| Formula | Symmetry | System | Theory | Volume [Å3/atom] | expt. |
|---|---|---|---|---|---|
| magnesium chromium oxide Mg3CrO6 | No. 146 | - | DFT (PBEsol) | 10 | - |
| lutetium bismuth oxide LuBiO3 | No. 161 | - | PBEsol+D3(BJ) | 15 | - |
| Pd2CuSn | Pmmm | - | PET-MAD-S 1.6 (machine-learned potential) | 15 | - |
| Cu2GeTe3 (copper germanium telluride) | No. 43 | - | r2SCAN meta-GGA | 27 | - |
| Pt5Li4 intermetallic | No. 139 | - | PET-OMat-S (machine-learned potential) | 15 | - |
| LiBC4N4 (lithium tetracyanoborate) | No. 215 | - | AM05 | 17 | - |
| Bi4Te4SeS | P2/m | -0.75% uniaxial strain along [010] | rev-vdW-DF2 | 32 | - |
| RuRh2Ga3 | P4/mmm | - | DFT (PBEsol) | 13 | - |
| potassium cobalt selenide KCo2Se2 | No. 139 | - | DFT (PBEsol) | 19 | - |
| HfWZr2Si4 | Pmm2 | - | HISS | 17 | - |
| Ti3Cu4 intermetallic | No. 139 | - | PET-OMat-S (machine-learned potential) | 14 | volume = 13.86 Å³/atom (diffraction) |
| AlB2-type CrB2 | P6/mmm | - | r2SCAN meta-GGA | 8 | volume = 7.82 Å³/atom (diffraction) |